Computed values

Ta2N in P-31m, Sc substituting for Ta, 1 in 18 / HLE17 / density of states within about 0.4 eV of the Fermi energy 0.347 states/eV per atom
monoclinic La2CoAg(010) surface in P21/m, t_film = 11.1 Å / r2SCAN+rVV10 / calculated bandgap energy 0.00 eV
orthorhombic RbCdZrF7 in Cmcm / r2SCAN / unit-cell parameter a 6.825 angstrom / unit-cell edge length b 11.09 angstrom / unit-cell parameter c 8.524 angstrom [experiment: a = 6.78 Å (single crystal, single-crystal X-ray diffraction, on the paper's own axes)]
orthorhombic SnSi2Ge3(110) surface in Cmc21, H-terminated 7.9 Å slab / HSE06 / calculated bandgap energy 2.04 eV
tetragonal PtCu6(101) surface in I4/mmm, t_film = 8.0 Å / HISS / density of states within about 0.2 eV of the Fermi energy 0.262 states/eV per atom
monoclinic In5GaN6 in Cm, neutral In-site vacancy (V_In) (site 3 of 5), supercell of 36 atoms / PBEsol / net spin magnetic moment per cell 2.92 μB / highest spin moment of any atom 0.573 μB
monoclinic LiTiP2O7 in P21, Ge-on-P substitution (Ge_P) (site 2 of 2), 1 out of 8 / vdW-DF-C09 / net spin magnetic moment per cell 3 μB / highest spin moment of any atom 0.811 μB
beta-CoSO4, F-on-O substitution (F_O) (3-fold site), 1 out of 32 / PBEsol (remark: not the ground state) / substitution energy 0.85 eV
monoclinic Hf2Zr2S5Te3 in Pm, isolated sheet, 1-layer slab / r2SCAN+D3(BJ)-ATM / ionization energy 5.14 eV
triclinic Pd5Se2 in P-1, I-on-Se substitution (I_Se), 1 out of 8 / r2SCAN+SOC / density of states within about 0.4 eV of the Fermi energy 0.601 states/eV per atom
orthorhombic Y5Co2Si in Fmmm / AM05 / density of states within about 0.4 eV of the Fermi energy 1.058 states/eV per atom
orthorhombic Zr2Ru3PdSi3(110) surface in Amm2, t_film = 5.3 Å / r2SCAN / mean nearest-neighbour distance 2.437 angstrom / slab thickness between the outermost nuclei 4.723 angstrom / separation of the closest pair of atoms 2.312 angstrom
double perovskite Ba2YOsO6 / OFR2 (remark: not the ground state; doubtful: the gap is so narrow that the bands may be crossed or inverted) / calculated bandgap energy 0.02 eV
orthorhombic Ba2Au3SnSb4 in C222, Y-on-Ba substitution (Y_Ba), 1 out of 6 / HSE06 / density of states within about 0.4 eV of the Fermi energy 0.228 states/eV per atom
cubic TiCu2Al in Fm-3m, Sn-on-Al substitution (Sn_Al), 1 out of 8 / r2SCAN+SOC / substitution energy 0.99 eV
cubic MgHfNiCu(110) surface in F-43m, t_film = 6.6 Å / r2SCAN / density of states within about 0.2 eV of the Fermi energy 0.545 states/eV per atom
Ni6Zn2Ge, (10-10) thin film, ~12 Å thick, indexed on the ordered crystal's axes, outermost Ni replaced by Au / HISS / calculated bandgap energy 0.00 eV
triclinic Pb4MgSe3S2 in P1 / PBEsol / mh* (harmonic average over directions) 0.226 m0 / mixing energy relative to Pb4MgS5 and Pb4MgSe5 in the I4 structure 2.685 meV atom⁻¹
tetragonal TiTaWAl(110) surface in P4mm, t_film = 9.2 Å / optB88-vdW (remark: doubtful: it includes the strain energy of another functional's geometry) / surface energy 2.34 J/m^2
tetragonal Nb5W4Mo(101) surface in P4/mmm, t_film = 12.6 Å / PBEsol / density of states within about 0.2 eV of the Fermi energy 0.796 states/eV per atom
trigonal FrAgGeF6 in P312, neutral Ag interstitial (Ag_i), supercell of 27 atoms / r2SCAN / net spin magnetic moment per cell 1 μB / highest spin moment of any atom 0.295 μB
stannite Cu2ZnSnSe4, W-on-Cu substitution (W_Cu), 1 out of 8 / PBEsol / substitution energy 3.03 eV
InAl2P2As in P63mc / r2SCAN / mh* (harmonic average over directions) 0.287 m0
orthorhombic AgHgSBr in Pmma, Te-on-S substitution (Te_S), 1 out of 8 / MS-B86bl (remark: doubtful: it includes the strain energy of another functional's geometry) / substitution energy -0.12 eV
CaPdCd in Pnma / optB88-vdW (remark: doubtful: it includes the strain energy of another functional's geometry) / E_f -0.65 eV per atom
tetragonal HfCrN(100) surface in P4/nmm, t_film = 4.6 Å / HSE06 (remark: doubtful) / magnetic moment per atom 0.56 μB/atom
trigonal Hg3SeTe2 in P3m1, neutral antisite Hg on the Se sublattice (Hg_Se) (site 2 of 2), 36-site supercell, all Δμ = 0 relative to the elemental phases / PBEsol / energy of formation 1.44 eV
Hf4SnGe in P4/mcc, (101) surface, 8.4 Å film / optPBE-vdW (remark: doubtful: it includes the strain energy of another functional's geometry) / surface energy 1.71 J/m^2
tetragonal La5Zn2Sn in I4/mcm, neutral La interstitial (La_i), supercell of 32 atoms / MS-PBEl / density of states within about 0.4 eV of the Fermi energy 0.995 states/eV per atom
triclinic Lu4Zr3O12 in P1 / PBEsol / K0 184 GPa
HfNi2Si2 in I4/mmm, Sb substituting for Ni, 1 in 10 / LDA (remark: doubtful: it includes the strain energy of another functional's geometry) / substitution energy 4.20 eV
GeS2 in Fdd2 / HSE06 / unit-cell parameter a 10.96 angstrom / unit-cell edge length b 22.79 angstrom / unit-cell parameter c 8.322 angstrom [experiment: a = 11.66, b = 22.34, c = 6.86 Å (diffraction, on the paper's own axes)]